{"formula": "C20H12N2O4Pb", "sg": "P-1", "xc": "r2SCAN+rVV10", "volume [Å³/atom]": 10.6}
{"formula": "CsZr2(AsO4)3", "sg": "R-3c", "xc": "r2SCAN", "volume [Å³/atom]": 16.5}
{"formula": "Zr7Ta", "sg": "Fm-3m", "xc": "r2SCAN", "volume [Å³/atom]": 22.5}
{"formula": "LiI7", "sg": "P-1", "xc": "r2SCAN+rVV10", "volume [Å³/atom]": 41.2}
{"formula": "V5WRh2", "sg": "Amm2", "xc": "r2SCAN", "volume [Å³/atom]": 13.6}
{"formula": "C10H16Cl2N2O4", "sg": "P2_1/c", "xc": "r2SCAN+rVV10", "volume [Å³/atom]": 9.5}
{"formula": "Sc5Rh3", "sg": "Cmmm", "xc": "r2SCAN", "volume [Å³/atom]": 18.0}
{"formula": "Cs2LiCeI6", "sg": "Fm-3m", "xc": "r2SCAN+U", "volume [Å³/atom]": 45.4}
{"formula": "stillwellite-type BaBPO5", "xc": "r2SCAN", "volume [Å³/atom]": 12.9, "lab value": "volume 12.92 Å³/atom (diffraction)"}
{"formula": "LaPtAuAl5", "sg": "Imm2", "xc": "r2SCAN", "volume [Å³/atom]": 18.9}
{"formula": "Ca3PdGa3", "sg": "C2/m", "xc": "r2SCAN", "volume [Å³/atom]": 23.7}
{"formula": "RbAg2NbBr8", "sg": "P-1", "xc": "r2SCAN+rVV10", "volume [Å³/atom]": 31.5}